First-principles data

- HfCo2 [Fd-3m, cubic]: PET-OMat-S (machine-learned potential) volume 13.5 Å³/atom [measured: volume = 13.68 Å³/atom (diffraction)]
- HgCd2Te3 [P3m1]: LAK volume 37.6 Å³/atom
- 1T-HfSe2, (0001)-plane biaxial strain: -1.5%: optB88-vdW volume 24.9 Å³/atom
- Sc4In3N7 [R3m, rhombohedral]: PET-OMAD-S (machine-learned potential) volume 11.7 Å³/atom
- Nb2AsP [Imm2], -0.75% uniaxial strain along [001]: PET-OMat-S (machine-learned potential) volume 17.0 Å³/atom
- Pt4SiGe3 [Pm, monoclinic]: PET-MAD-S 1.6 (machine-learned potential) volume 16.1 Å³/atom
- SnZn2S3 [I4/mmm, tetragonal]: GGA-PBE volume 19.5 Å³/atom
- Al3AsSb2 [P3m1, trigonal]: PET-OMat-S (machine-learned potential) volume 28.0 Å³/atom